SevenNet-0 (machine-learned potential) gives SnZn2O3 (Cm, monoclinic) a volume per atom of 15.8 Å³ per atom.

AM05 gives HfZrSe4 (R-3m) a total DOS at the Fermi energy of 0.342 states/eV per atom.

DFT (LDA) gives a sheet of Cu2ReBr6 a magnetization M of 0.33 μ_B/atom.

DFT-PBEsol predicts that InAs has an a of 6.092 Å, a volumetric mass density of 5.575 g/cm³, a nearest-neighbor distance averaged over all atoms of 2.638 Å, a d_min(In–first shell) of 2.638 Å and a distance from In to its farthest first-shell neighbor of 2.638 Å. As measured, it has a = 6.058 Å (cubic) and a density of 5.66 g/cm³ (given as specific gravity).

TPSS predicts that CaTiO3 (Pm-3m) (on the lattice of PbTiO3) has a computed electronic band gap of 1.84 eV. In experiments on CaTiO3 (Pnma), the band gap is 3.4 eV (n-type).

MACE-MPA-0+D3(BJ) (machine-learned potential) predicts that Cd2SSe (P3m1, trigonal) (+1.5% uniaxial strain along [0001]) (remark: without LO-TO splitting) has an ω_max(Γ) of 252 1/cm.

DFT-PBEsol gives rocksalt LaAs (+1% uniaxial strain along [110]) an energy difference ΔE with respect to the unstrained lattice of 0.749 meV/atom and a longitudinal stress in uniaxial tension (+) or compression (−) of 0.869 GPa.

DFT-PBEsol predicts that Ag2InAlSe4 (Fmm2, orthorhombic) has a volume per atom of 25.6 Å³ per atom.

DFT-PBEsol predicts that Mg3Zn5O8 (Pm, monoclinic) (+1% uniaxial strain along [001]) has a computed direct band gap of 1.482 eV.

DFT-PBE predicts that HfGeO4 (I-4m2, tetragonal) (remark: doubtful) has a volume per atom of 12.7 Å³ per atom. When HfGeO4 (I41/a) is measured, the volume is 10.34 Å³/atom (diffraction).

DFT-PBEsol gives SnSi7 (Amm2, orthorhombic) (+1% biaxial strain in the (001) plane) a volume per atom of 21.9 Å³ per atom.

PET-OMAD-S (machine-learned potential) gives SnSi6Ge7 (C2, monoclinic) (-0.5% biaxial strain in the (100) plane) an energy difference ΔE with respect to the unstrained lattice of 0.440 meV/atom and a direction-averaged in-plane stress σip (positive for tension) of -0.632 GPa.

BLYP gives ZrRuC (P-62m, hexagonal) an enthalpy of formation of -0.34 eV/atom.

PET-OMat-S (machine-learned potential) gives FeCo3B4 (Pm, monoclinic) a Hill shear modulus of 144.9 GPa and a Young's modulus (Voigt–Reuss–Hill average) of 372.9 GPa.

DFT-PBE gives Ag2CO3 (P63/mmc, hexagonal) a conduction-band effective mass of 0.50 mₑ.

DFT-PBEsol gives LuCoTeSe (P3m1, trigonal) an enthalpy of formation of -0.70 eV/atom.

MACE-MPA-0 (machine-learned potential) predicts that Ta3Nb3C2N4 (P-3m1, trigonal) (remark: without LO-TO splitting) has an ω_max(Γ) of 557 1/cm.

PBE+D3(BJ) gives AlBAs2 (Amm2, orthorhombic) a volumetric mass density of 4.412 g/cm³, a nearest-neighbor distance averaged over all atoms of 2.165 Å, an a of 5.071 Å, a unit-cell edge length b of 3.451 Å, a c of 24.21 Å and a first-shell ⟨d⟩ at the As site of 2.149 Å.

DFT-PBE gives Fe (Fm-3m, cubic) (+4.5% biaxial strain in the (110) plane) a density of states N(E) averaged over approximately EF ± 0.2 eV of 1.125 states/eV per atom, an average Fermi velocity of 3.123 10⁵ m/s, a spin polarization near EF of -66.81 % and a maximum site-projected spin moment of 2.595 μB. In experiments on unstrained Fe (γ (fcc)), the ordered moment is 0.7 μB (for Fe, precipitates in fcc copper, 1.5-4.6 K, neutron diffraction).

PBE+D3(BJ) gives MgCdPI (P3m1, trigonal) (+1% biaxial strain in the (0001) plane) an a of 4.389 Å, a c of 7.423 Å, a volumetric mass density of 3.950 g/cm³, a nearest-neighbor distance averaged over all atoms of 2.569 Å, a d_min(P–first shell) of 2.409 Å and a distance from P to its farthest first-shell neighbor of 2.535 Å.

DFT-r2SCAN predicts that SnCdS2 (P4/mmm, tetragonal) has a density of states N(E) averaged over approximately EF ± 0.2 eV of 0.158 states/eV per atom and an average Fermi velocity of 6.915 10⁵ m/s.

DFT-PBEsol predicts that Zn2SeTe (R3m, rhombohedral) (-1% uniaxial strain along [0001]) (remark: without LO-TO splitting) has an ω_max(Γ) of 216 1/cm.

SCAN predicts that K2TaBiO6 (P4/mmm, tetragonal) (at 4 GPa) (remark: doubtful) has a density of states N(E) averaged over approximately EF ± 0.2 eV of 0.078 states/eV per atom.

RPBE gives LiYS2 (R-3m, rhombohedral) (on the lattice of LiScS2) a computed direct band gap of 2.674 eV.

DFT-PBEsol gives Cu2ClBr (P3m1) a computed direct band gap of 0.336 eV.

AM05 gives BaSr2Nb3O9 (P-3m1) an enthalpy of formation of -3.05 eV/atom.

DFT (LDA) predicts that SnGe4Se3Te2 (R3m) (remark: doubtful: it includes the strain energy of another functional's geometry) has an enthalpy of formation of -0.20 eV/atom.

DFT-PBE gives Sn2PbS3 (P-3m1) a volume per atom of 25.7 Å³ per atom.

DFT-PBE gives PrAuCd (P63/mmc) a magnetization M of 0.81 μ_B/atom.

PET-OMat-S (machine-learned potential) gives K4ZnAs2 (C2221, orthorhombic) an enthalpy of formation of -0.44 eV/atom.

DFT-PBEsol gives PrAu2Cd (Fm-3m, cubic) (remark: not the ground state) a volume per atom of 21.3 Å³ per atom.

HSE06@PBE gives alpha-PbO2-type SnO2 a computed electronic band gap of 3.00 eV. In the lab, SnO2 (Pbcn) shows a band gap of 3.74 eV (film, optical transmission).